DFT results

Compound & Symmetry & System & Theory & Result & experiment \\
\hline
LaAuO3 & Ama2 & - & r²SCAN & atomic volume 15 Å³ per atom & LaAuO3 (Pbcm): volume = 15.02 Å³/atom (diffraction) \\
monoclinic C₂NCl₅ & P2₁/m, No. 11 & - & r2SCAN+D4 & density 1.95 g cm⁻³; energy above the convex hull of competing phases 94 meV per atom & - \\
triclinic NbKr₂Br₅ & P1̄, No. 2 & spin polarization neglected & r2SCAN+rVV10 & atomic volume 34 Å³ per atom & - \\
monoclinic SbCH₃Cl₂ & P2₁/m, No. 11 & - & r2SCAN+D4 & magnetic moment 0.0 μ_B/atom & - \\